Simulation summary

We ran r2SCAN+rVV10 on B substituting for Se (site 1 of 2) in GaSe (space group P-6m2) (1 in 16) and found that its ΔE_sub is 4.2 eV.

We ran OFR2 on Cr2SrAs2 (space group #139) (remark: not the ground state) and found that its DOS within ~0.4 eV of EF is 0.683 states/eV per atom, its spin polarisation of the electronic states near the Fermi level is -6.08 % and its highest spin magnetic moment among all atomic sites is 2.392 Bohr magnetons. As measured, it has an ordered moment of 1.9 μB (for Cr, give or take 0.1, at 12 K, by neutron diffraction, on a polycrystal).

We ran r2SCAN+rVV10 on As replacing Se in CoSe (space group #164) (1/18 substitution) and found that its lattice constant a is 3.680 Å, its unit-cell edge length c is 6.140 Å, its average nearest-neighbor distance at the 4-coordinate dopant site is 2.260 Å and its ΔV/V (per-atom volumes) is -0.148 %.

We ran r²SCAN on Cr substituting for V in V2W (space group I4/mmm) (1 in 18) and found that its DOS within ~0.4 eV of EF is 1.132 states/eV per atom.

When SnCuZr (space group #62) is calculated with optB86b-vdW, the calculated electronic band gap is 0.0 eV.

When Zr2TaFe (space group P4mm) is calculated with PET-OMat-S (machine-learned potential), the compression modulus is 114 GPa.

We ran HSEsol on neutral antisite Sn on the Se sublattice (next to 2 Sn and 1 Ti) in Sn2Ti2S5Se3 (space group #8) (24 atoms per supercell) and found that its calculated highest occupied to lowest unoccupied eigenvalue gap is 0.158 eV.

When Mg2Ge2PAs3 (space group #5) is calculated with GLLB-SC, the reciprocal of the direction-averaged inverse hole effective mass is 0.254 m_e.